Computed values

We ran PBE+D3 on rock-salt CaS in Fm-3m (biaxially strained by +0.8% in the (111) plane) and found that its energy relative to the unstrained structure is 0.950 meV/atom and its average in-plane normal stress (+ tensile, − compressive) is 0.885 GPa. When SrCaO2 in P4/mmm is calculated with DFT (PBEsol), the polycrystalline shear modulus in the Voigt-Reuss-Hill approximation is 67.63 GPa, the E_Hill is 166.4 GPa, the maximum phonon frequency at Γ (simulation cell) is 378.4 cm⁻¹, the mixing energy relative to SrO and CaO in the Fm-3m structure is 50.68 meV/atom, the Poisson's ratio (Voigt–Reuss–Hill average) is 0.230 and the longitudinal sound velocity v_l (polycrystalline) is 6.693 km/s. We ran DFT (PBEsol) on L10 PdAu in P4/mmm and found that its cell volume per atom is 15.7 Å³/atom. When K4Cl3F in Pm-3m is calculated with DFT-LDA, the conduction-band effective mass is 0.46 mₑ. We ran DFT (PBEsol) on Li2O in Fm-3m (-3% (001) biaxial strain, out-of-plane dimension fixed) and found that its calculated smallest direct gap is 5.819 eV. When chalcopyrite LiGaTe2 is calculated with PET-OMAD-S (machine-learned potential), the bulk modulus is 28 GPa. When CuY in Pm-3m is calculated with DFT (PBEsol), the near-Fermi-level density of states (DOS, window half-width ≈ 0.2 eV) is 0.581 states/eV per atom, the Fermi-surface average of v_F is 5.833 10⁵ m/s, the polarization-averaged intraband plasma energy is 5.223 eV and the directionally averaged resistivity–mean free path product is 11.14 10⁻¹⁶ Ω m². Experimentally, HfB2 (P6/mmm) at ambient pressure has a Poisson's ratio of 0.12 (polycrystal) and a Debye temperature of 499 K (calorimetric, low-temperature heat capacity). We ran DFT (PBEsol) on AlB2-type HfB2 in P6/mmm (at 10 GPa) and found that its elastic constant C33 is 534.3 GPa, its elastic constant C44 is 307.8 GPa, its Poisson's ratio (Voigt–Reuss–Hill average) is 0.148, its longitudinal sound velocity v_l (polycrystalline) is 7.571 km/s, its polycrystalline shear wave velocity is 4.867 km/s and its elastic-constant Debye temperature T_D is 753.5 K. We ran PET-MAD-S 1.6 (machine-learned potential) on NbRu2 in I4/mmm and found that its cell volume per atom is 15.1 Å³/atom. Experiment gives IrO2 (P42/mnm) a formation enthalpy of -57.7 kcal/mol (TiO2 type, 298 K). We ran DFT (PBEsol) on rutile-type IrO2 and found that its heat of formation is -0.89 eV per atom. Measurements on unstrained HfN (cubic, Fm-3m) find a density of 13.9 g/cm³. When rock-salt HfN in Fm-3m (+0.8% uniaxial strain along [110]) is calculated with DFT (PBEsol), the mass density is 13.97 g/cm3, the nearest-neighbor distance averaged over all atoms is 2.249 Å, the shortest Hf–neighbor distance in the first coordination shell is 2.249 Å, the longest center-to-vertex distance in the Hf coordination polyhedron is 2.256 Å and the mean transverse normal strain is -0.223 %. We ran DFT (PBEsol) on RhCu in P3m1 and found that its resistivity–mean free path product in the basal plane is 6.498 10⁻¹⁶ Ω m² and its c-axis resistivity scaling figure of merit (ρ_0λ) is 8.668 10⁻¹⁶ Ω m².